First-principles data

HSE06 run on Al6Cu (space group C2/m), at 5 gigapascals finished: theoretical band gap = 0.00 eV
rSCAN run on TiWAlC (space group P-3m1), on the lattice of TiCrAlC finished: theoretical band gap = 0.00 eV
CAM-B3LYP run on NbCoPb2O6 (space group Fm-3m) finished: theoretical band gap = 6.14 eV
revM11 run on SiSe2 (space group P-3m1) finished: theoretical band gap = 5.45 eV [measured: SiSe2 (phase not stated): band gap = 2.4 eV]
TM run on SnZr (space group Cmcm) finished: theoretical band gap = 0.00 eV
HSE06@PBE run on Hf2SnSr3O9 (space group P4/mmm), at 1.5 gigapascals finished: theoretical band gap = 4.79 eV
HSE06@PBE run on SnZrCa2S6 (space group P21/c), (001) biaxial strain, ε = +0.8% finished: theoretical band gap = 1.50 eV
HSE06 run on TiZr2S6 (space group P-31m) finished: theoretical band gap = 1.34 eV
HSE06 run on AlGa6Hg (space group P4/mmm), at 10 gigapascals finished: theoretical band gap = 0.00 eV
HSE06 run on Ni2Co3IrTa2 (space group Cmmm) finished: theoretical band gap = 0.00 eV
r²SCAN run on MoLiRbO4 (space group P31c) finished: theoretical band gap = 4.92 eV
r²SCAN run on BiNaS2 (space group I41/amd), uniaxial strain ε = +1% along [110] finished: theoretical band gap = 1.01 eV [measured: BiNaS2 (alloy, Fm-3m): band gap = 1.4 eV (nanostructure, optical absorption)]